In the lab, W (Im-3m) shows a longitudinal speed of sound of 5410 m/s (polycrystal, drawn), a transverse speed of sound of 2.88 km/s and a Debye temperature of 400 K (calorimetric, low-temperature limit). At the SCAN level, W [Im-3m] shows a longitudinal speed of sound of 5.26 km/s, a transverse speed of sound of 2.84 km/s and a Debye temperature of 377 K. Experimentally, Mn3O4 (I41/amd) has a highest zone-centre phonon of 660 cm⁻¹ (tetragonal spinel, single crystal, 300 K, Raman scattering). At the PBE+D3 level, tetragonal spinel trimanganese tetraoxide (remark: D3 may have made this false; without LO-TO splitting) shows a highest zone-center phonon of 594 cm⁻¹. When V2Ta (Fd-3m) is measured, a = 7.16 Å (diffraction). According to vdW-DF3-opt2, C15 V2Ta [Fd-3m] has a lattice constant a of 7.078 Å. According to MS2, ThBa3Se7 [Imm2] has a formation energy of -1.77 eV per atom.